rutile-type MnF<sub>2</sub> by r²SCAN+D4 (remark: without LO-TO splitting) => top zone-centre optical mode 481 cm-1; vs measured: highest zone-centre phonon = 480.5 cm⁻¹ (rutile, antiferromagnetic, 5 K, Raman scattering)
R-phase BiFeO<sub>3</sub> by r²SCAN+U => calculated energy gap 2.58 eV
CoFe<sub>2</sub>O<sub>4</sub> (No. 74) by BLYP (remark: in the model cell's axes, which needn't be the real crystal's) => elastic tensor component C<sub>11</sub> 251 GPa, elastic tensor component C<sub>12</sub> 110 GPa, elastic tensor component C<sub>13</sub> 126 GPa, elastic tensor component C<sub>33</sub> 230 GPa, elastic tensor component C<sub>44</sub> 68.3 GPa, elastic tensor component C<sub>66</sub> 43.5 GPa
Cr2GaC (P63/mmc) by DFT-LDA => formation enthalpy -0.22 eV atom⁻¹
Li<sub>2</sub>In<sub>2</sub>GeSe<sub>6</sub> (No. 9) by DFT (PBE) => cell volume per atom 27.3 Å³ per atom; vs measured: volume = 25.68 Å³/atom (296 K, diffraction)
WOF<sub>4</sub> (No. 2) by BEEF-vdW => formation enthalpy -2.68 eV atom⁻¹; vs measured: WOF4 (C2/m): formation enthalpy = -1407 kJ/mol (298 K)
B1 AgF by HSE06+D3 (remark: without LO-TO splitting) => top zone-centre optical mode 184 cm-1; vs measured: zone-centre TO phonon = 5.1 THz (NaCl structure)
C14 GdRu<sub>2</sub> by DFT (PBE) => lattice parameter a 5.273 Å, unit-cell parameter c 9.012 Å; vs measured: a = 5.271, c = 8.904 Å (MgZn2 type)
LiLuF<sub>4</sub> (No. 88) by PBEsol, Reuss's bound at 300 K, on the crystal relaxed again in that => K<sub>0</sub> 82 GPa; vs measured: bulk modulus = 85 GPa (tetragonal I4_1/a, Birch-Murnaghan fit to experimental P-V data)
CuInTe<sub>2</sub> (No. 122) by HSEsol => calculated smallest valence-to-conduction band separation at the same k-point 1.05 eV; vs measured: band gap = 1.06 eV
β-RuP<sub>4</sub> by rev-vdW-DF2 => lattice parameter a 4.738 Å, lattice parameter b 7.179 Å, unit-cell parameter c 7.564 Å, unit-cell parameter α 111.10 °, beta 90.38 °, γ 100.49 °; vs measured: a = 4.713 Å (diffraction, on the paper's own axes)
alpha-NbO<sub>2</sub> (No. 88) by DFT (PBEsol) => cell volume per atom 11.6 Å³ per atom; vs measured: volume = 11.71 Å³/atom (diffraction)